LiMnCrF6 (R3) by r²SCAN → volume 12 Å³ per atom
ScHf3AuZn (P4mm) by r²SCAN → energy of formation -0.3 eV per atom
BaRh6Sb4 (P-6m2) by r²SCAN → net moment 0.0 μB per atom
K2MnAuF8 (C2/m) by HSE06+D3 → volume 16 Å³ per atom
YPdH3 (P-6m2) by r²SCAN → calculated least direct gap 0.77 eV
Rb2KCoF6 (Immm) by r2SCAN+U → density 3.71 g/cm³
orthorhombic Cr2B by PBE → volume 9 Å³ per atom [experimental value: Cr2B (I4/mcm): volume 9.67 Å³/atom (diffraction)]
Lu2Hf2BS3 (P-3m1) by PBE → density 9.52 g/cm³, energy above competing phases -4 meV/atom, cohesive energy 6.05 eV/atom, states at Fermi level 0.34 per eV per atom
CdPbBi2 (P-6m2) by PBEsol → density 9.59 g/cm³, states at Fermi level 0.53 per eV per atom
PaScRu2 (Fm-3m) by r²SCAN → density 10.82 g/cm³, energy above competing phases 138 meV/atom, cohesive energy 6.29 eV/atom, states at Fermi level 0.83 per eV per atom
Cs3BO3 (P6_3/m) by PBE → net moment 0.0 μB per atom
K2AgTaS4 (Fddd) by HSE06 → calculated band gap 3.4 eV
SrNi5 (P6/mmm), wavelength: 633, thickness: 10 by r²SCAN → least plasma energy over polarisations 4.04 eV, reflectance at 633 nm 63 %, plasmonic quality −ε1/ε2 at 633 nm 0.40, lightness L* 82, redness a* 0.00, yellowness b* 7
Ba2GaTaO6 (Fm-3m) by an optimally tuned hybrid (PBE-based) → tuned share of exact exchange at short range 23.0 %, spread of the Wannier function that it's tuned on 1.51 Å²
MgAu6Sb (Fm-3m) by r2SCAN+rVV10 → volume 18 Å³ per atom
Eu2SeF2 (P-3m1) by r2SCAN+rVV10 → net moment 2.8 μB per atom